Simulation summary

| Formula | Space group | System | Method | Remark | Result | experiment |
|---|---|---|---|---|---|---|
| O5 Sb2 | Fdd2, orthorhombic | biaxially strained by +1% in the (001) plane | PET-OMAD-S (machine-learned potential) | - | energy relative to the unstrained cell 0.780 meV/atom; mean in-plane stress, positive in tension 0.856 GPa | - |
| SrMg2P2 | I4/mmm | - | PET-OMat-S (machine-learned potential) | - | lowest optical phonon at the zone centre (negative if imaginary) 43.34 cm⁻¹ | - |
| Co4 Ni1 Sc5 | P4/mmm, tetragonal | under uniaxial strain of +2.4% in the [100] direction, other dimensions fixed | DFT-r2SCAN | - | calculated band gap 0.00 eV | - |
| H2 La2 Se1 Te1 | P-6m2, hexagonal | - | PET-OMat-S (machine-learned potential) | - | lowest optical phonon at the zone centre (negative if imaginary) 82.79 cm⁻¹ | - |
| SnPb3STeSe2 | Pmm2 | - | DFT-r2SCAN | - | lowest optical phonon at the zone centre (negative if imaginary) -35.28 cm⁻¹ | - |
| C1 N1 Ta1 W1 | Pmn2_1, orthorhombic | - | DFT-r2SCAN | - | calculated band gap 0.00 eV | - |
| Ag1 Al1 S2 | R-3m, rhombohedral | - | SCAN+rVV10 | - | volume 19.2 Å³/atom | Ag1 Al1 S2 (P3m1): volume 18.14 Å³/atom (diffraction) |
| Ge1 O8 Sr1 Ta2 | C2/m, monoclinic | - | DFT-PBEsol | without LO-TO splitting | top optical phonon 921 cm-1 | - |
| Mg3SnSe4 | P4/mmm | - | DFT (LDA) | doubtful: it includes the strain energy of another functional's geometry | energy of formation -1.01 eV/atom | - |
| Li3 O4 Ta1 | C2/m, monoclinic | biaxially strained by -2% in the (001) plane | DFT-PBEsol | - | lattice constant a 9.604 Å; lattice constant b 2.974 Å; lattice constant c 5.144 Å; density 6.127 g/cm³; mean distance to the nearest neighbour 1.992 Å; shortest distance from Ta to its first shell of neighbours 1.946 Å | - |
| W5Au | Cmmm | - | PET-MAD-S 1.6 (machine-learned potential) | - | shear modulus (Hill average) 68.20 GPa; Young's modulus (Hill average) 188.1 GPa; Poisson's ratio (Hill average) 0.379; longitudinal speed of sound in a polycrystal 4.265 km/s; transverse speed of sound in a polycrystal 1.881 km/s; elastic Debye temperature 250.7 K | - |
| Bi1 Sb1 Se5 Sn2 | Cm, monoclinic | - | PET-MAD-S 1.6 (machine-learned potential) | - | energy of formation -0.35 eV/atom | - |